Simulation summary

## trigonal BaNiO2 (space group P3_121), 120° spin structure
LDA+U results
calculated bandgap: 1.56 eV

## andalusite (Al2SiO5), under 4 GPa
GW (G0W0@HSE06) results
energy at which optical absorption first reaches 10 per micrometre: 10.05 eV
optical reflectance for 589 nm light: 4.528 %
index of refraction at 589 nm: 1.541
extinction coefficient κ (λ = 589 nm): 0.000
index of refraction at 193 nm: 1.618
extinction coefficient κ (λ = 193 nm): 0.000
experimental value: Al2SiO5 (andalusite, Pnnm) at ambient pressure: refractive index = 1.638 (at 589 nm, mean refractive index)

## orthorhombic ZrSc2Pt3Cd3 (space group Amm2)
HSE12 results
calculated bandgap: 0.00 eV

## rhombohedral GdAgS2 (space group R-3m)
r2SCAN meta-GGA results
net spin moment: 1.75 μB per atom

## tetragonal NpGa3 (space group P4/mmm)
r2SCAN meta-GGA results
remark: not the ground state
DOS within ~0.4 eV of EF: 0.899 states/eV per atom
largest single-site spin moment (m_max): 3.567 μ_B
experimental value: NpGa3 (Pm-3m): ordered moment = 1.56 μB (polycrystal, for Np, 237Np Mössbauer hyperfine field)

## trigonal RbLiWO4 (space group P31c)
HSE06 hybrid DFT results
calculated bandgap: 6.22 eV

## cubic Rb2CoF6 (space group Fm-3m), uniaxially strained by -2.4% along [001]
r2SCAN meta-GGA results
net spin moment: 0.56 μB per atom

## trigonal lead borophosphate (space group P3_221)
MACE-MPA-0 (machine-learned potential) results
lowest q = 0 optical phonon frequency ν_opt (minus sign if imaginary): -38.10 cm⁻¹

## tetragonal ordered Ga0.8Al0.2As (space group I-4), biaxially strained by +1.5% in the (001) plane, cell otherwise fixed
SCAN results
me*: 0.05 m₀

## Li2MgCl4 (space group Cmmm), on the lattice of Li2MgBr4
DFT (PBEsol) results
me*: 0.43 m₀

## D019 Fe3Ga (space group P63/mmc), +3% biaxial strain in the (0001) plane, other dimensions held
DFT (PBEsol) results
remark: doubtful
ΔE vs. the undeformed cell: 24.50 meV/atom

## triclinic Nb2W2CN2 (space group P1)
r2SCAN meta-GGA results
volume per atom: 11.6 Å³/atom

## PbCd3Te4 (space group R3m)
r2SCAN meta-GGA results
volume per atom: 38.0 Å³/atom

## orthorhombic TaFeB (space group Cmcm), under 8 GPa
DFT (PBEsol) results
volume per atom: 10.8 Å³/atom

## tetragonal Zr4Cr2IrRh (space group P4/mmm)
PBEsol+SOC results
net spin moment: 0.21 μB per atom

## cubic HfFe4Pd (space group F-43m)
DFT (PBEsol) results
volume per atom: 12.8 Å³/atom